Simulation summary

r²SCAN run on CdPbSe2 (P-4m2) finished: mass per unit volume = 5.807 g cm⁻³, mean NN distance = 2.750 Å, unit cell dimension a = 4.522 Å, c = 6.679 Å, average nearest-neighbor distance at the 4-coordinate Pb site = 2.949 Å
LDA run on Si2N2O (Cmc21), at 1.5 GPa finished: average volume per atom = 11.6 Å³ per atom; vs measured: Si2N2O (Cmc21) at ambient pressure: volume 11.76 Å³/atom (diffraction)
PBE+D3(BJ) run on cubic Li3Sb (Fm-3m) finished: average volume per atom = 16.2 Å³ per atom; vs measured: volume 17.64 Å³/atom (diffraction)
HSE06@PBE run on cubic RbH (Fm-3m), fixed KH cell finished: calculated smallest valence-to-conduction band gap at the same k-point = 3.677 eV
PBEsol run on beta-PbF2, under 15 GPa finished: compression modulus = 143 GPa; vs measured: PbF2 (β, Fm-3m) at ambient pressure: bulk modulus 60.7 GPa
PET-OMAD-S (machine-learned potential) run on CaAl2Si2-type BaCd2As2 finished: average volume per atom = 26.8 Å³ per atom
PBEsol run on antifluorite Rb2S (Fm-3m), ε_biax = +2.4% in the (110) plane, all other strains zero finished: calculated smallest valence-to-conduction band gap at the same k-point = 2.260 eV
WC run on rhombohedral Sb, under 2 GPa (remark: doubtful) finished: N(E) within ~0.2 eV of E_F = 0.117 states/eV per atom
GFN1-xTB (tight binding) run on beta-SiC, biaxially strained by +2% in the (110) plane finished: electron band mass = 0.44 m0; vs measured: unstrained SiC (zincblende, F-43m): electron mass 0.31 m_e
PBEsol run on rhombohedral ordered RbO3I0.5Br0.5 (R3m) finished: calculated band gap = 3.06 eV
PBEsol run on tetragonal AgPt (P4/mmm) (remark: doubtful) finished: N(E) within ~0.4 eV of E_F = 0.664 states/eV per atom, G_Hill = 50.74 GPa, Poisson's ratio (Hill) = 0.378, longitudinal wave velocity of the polycrystalline aggregate = 4.018 km/s, polycrystalline shear wave velocity = 1.780 km/s, Debye temperature from elastic constants = 238.8 K
PBEsol run on beta-Sn (I4_1/amd) finished: unit cell dimension a = 5.793 Å, c = 3.205 Å, mass per unit volume = 7.331 g cm⁻³, mean NN distance = 3.005 Å, mean interatomic distance between tin and its 6 nearest neighbouring atoms = 3.072 Å; vs measured: a = 5.832, c = 3.182 Å (tetragonal, powder, 298 K, X-ray diffraction), density 7.29 g/cm³ (white tin, 288 K)